Within DFT (r2SCAN), NpPd8 (No. 139) is found to have a formation energy of -0.39 eV atom⁻¹.
Within r2SCAN+rVV10, SbAs3Te6 (No. 11) is found to have a formation energy of -0.01 eV atom⁻¹.
Within r2SCAN+U, SrCaMnTiO6 (No. 28) is found to have a formation energy of -2.98 eV atom⁻¹.
Mg7NiO8 (No. 123) was studied in r2SCAN+U, where its formation energy equals -2.83 eV atom⁻¹.
Within DFT (r2SCAN), defect chalcopyrite zinc gallium telluride is found to have a formation energy of -0.47 eV atom⁻¹.
Within DFT (r2SCAN), monoclinic Y2MoO6 is found to have a formation energy of -3.21 eV atom⁻¹.
Within DFT (r2SCAN), Y6Al3O (No. 36) is found to have a formation energy of -0.86 eV atom⁻¹.
Within r2SCAN+rVV10, alpha-strontium aluminate (no spin) is found to have a formation energy of -3.36 eV atom⁻¹. As measured, SrAl2O4 (P21) has a formation enthalpy of -2325 kJ/mol (298 K, Barin's thermochemical tables).
AgHg2BS4 (Pmn21) was studied in DFT (r2SCAN), where its formation energy equals -0.28 eV atom⁻¹.
Au2ThF8 (No. 2) was studied in r2SCAN+rVV10, where its formation energy equals -2.53 eV atom⁻¹.
Within vdW-DF-cx, Sb4Te2S (No. 166) is found to have a formation energy of -0.12 eV atom⁻¹.
FeSi-type ruthenium monosilicide (No. 198) was studied in r2SCAN+rVV10, where its formation energy equals -0.66 eV atom⁻¹. As measured, RuSi (phase not stated) has a formation enthalpy of -67 kJ/mol (298 K).
CdNi2F6 (No. 162) was studied in r2SCAN+U, where its formation energy equals -2.36 eV atom⁻¹.
Ba2InO3Cl (P4/nmm) was studied in r2SCAN+rVV10, where its formation energy equals -2.66 eV atom⁻¹.
Hf4Al5 (I4/mmm) was studied in DFT (r2SCAN), where its formation energy equals -0.40 eV atom⁻¹.
Within DFT (r2SCAN), TiNb4Mo3 (No. 47) is found to have a formation energy of -0.09 eV atom⁻¹.